When Pm2Zr2O7 (space group Fd-3m) is calculated with HSE06 (remark: 4f levels left out), the calculated E$_{g}$^dir is 5.01 eV. We ran HSE06 on Ba$_{2}$PdF$_{6}$ (space group Cmce) and found that its calculated E$_{g}$^dir is 4.02 eV and its calculated E$_{g}$^SOC is 3.89 eV. When potassium bismuthate (space group P$\bar{3}$1c) is calculated with HSE06, the calculated E$_{g}$^dir is 2.81 eV, the calculated E$_{g}$^SOC is 2.81 eV, the density is 5.74 g/cm^3 and the E$_{hull}$ (compound itself excluded from the hull) is 6 meV/atom. Measurements on KBiO3 (phase not stated) find a band gap of 2.04 eV. When CaAl2SiN4 (space group P3121) is calculated with HSE06, the calculated E$_{g}$^dir is 4.49 eV. We ran HSE06 on BaSi2S5 (space group I-42m) and found that its calculated E$_{g}$^dir is 4.23 eV and its calculated E$_{g}$^SOC is 4.23 eV. When Al$_{6}$ON$_{5}$Cl (space group Cc) is calculated with HSE06, the calculated E$_{g}$^dir is 3.88 eV. When Cs$_{6}$HfTeF$_{8}$ (space group Fm$\bar{3}$m) is calculated with HSE06, the calculated E$_{g}$^dir is 2.87 eV. When CuSn$_{2}$(AsO$_{4}$)$_{3}$ (space group Cc) is calculated with HSE06, the calculated E$_{g}$^dir is 1.56 eV and the calculated E$_{g}$^SOC is 1.51 eV. We ran HSE06 on Mg$_{3}$Al$_{4}$O$_{9}$ (space group P$\bar{1}$) and found that its calculated E$_{g}$^dir is 6.66 eV and its E$_{hull}$ (compound itself excluded from the hull) is 41 meV/atom. We ran HSE06 on ThFe2Co2Si2P10 (space group C2/m) and found that its calculated E$_{g}$^dir is 0.51 eV and its calculated E$_{g}$^SOC is 0.45 eV. When MgSc$_{4}$(SH)$_{2}$S$_{6}$ (space group Imm2) is calculated with HSE06, the calculated E$_{g}$^dir is 2.51 eV. When Ba$_{3}$MgGeAs$_{4}$ (space group C2) is calculated with HSEsol, the calculated E$_{g}$^dir is 1.16 eV, the density is 4.95 g/cm^3 and the E$_{hull}$ (compound itself excluded from the hull) is 50 meV/atom. We ran r²SCANh on Be$_{3}$ScN$_{3}$ (space group P6$_{3}$/mmc) and found that its calculated E$_{g}$^dir is 3.50 eV, its density is 3.35 g/cm^3 and its E$_{hull}$ (compound itself excluded from the hull) is 90 meV/atom. When indium orthophosphate (space group Pnma) is calculated with r2SCAN, the calculated E$_{g}$^dir is 3.85 eV. When Ti$_{2}$WO$_{7}$ (space group C2/m) is calculated with r2SCAN, the calculated E$_{g}$^dir is 1.31 eV. We ran HSE06 on SrCuZnGaS$_{4}$ (space group P3$_{1}$) and found that its calculated E$_{g}$^dir is 2.88 eV. We ran HSE06 on CsTiO(OH)3 (space group R-3m) and found that its calculated E$_{g}$^dir is 6.51 eV, its calculated E$_{g}$^SOC is 6.49 eV, its density is 2.93 g/cm^3 and its E$_{hull}$ (compound itself excluded from the hull) is 23 meV/atom. When Ag4Sn7Se16 (space group R-3m) is calculated with HSE06, the calculated E$_{g}$^dir is 0.44 eV. When TlPbF$_{3}$ (space group Pnma) is calculated with HSE06, the calculated E$_{g}$^dir is 3.87 eV, the density is 7.36 g/cm^3 and the E$_{hull}$ (compound itself excluded from the hull) is 35 meV/atom. We ran HSE06 on Cs12HfSiTe2F16 (space group Cmmm) and found that its calculated E$_{g}$^dir is 3.41 eV. When CaLa$_{2}$HfO$_{6}$ (space group P2$_{1}$/c) is calculated with HSE06, the calculated E$_{g}$^dir is 6.43 eV. We ran HSE06 on LaNd$_{6}$BiO$_{12}$ (space group R$\bar{3}$) (remark: 4f levels left out) and found that its calculated E$_{g}$^dir is 4.34 eV. When barium triselenide (space group P$\bar{4}$2$_{1}$m) is calculated with HSE06, the calculated E$_{g}$^dir is 1.99 eV. In experiments on BaSe3 (P-421m), the smallest direct gap is 1.7 eV (powder, optical absorption edge). We ran r2SCAN on Al$_{2}$Si$_{2}$O$_{7}$ (space group Pnma) and found that its calculated E$_{g}$^dir is 5.71 eV.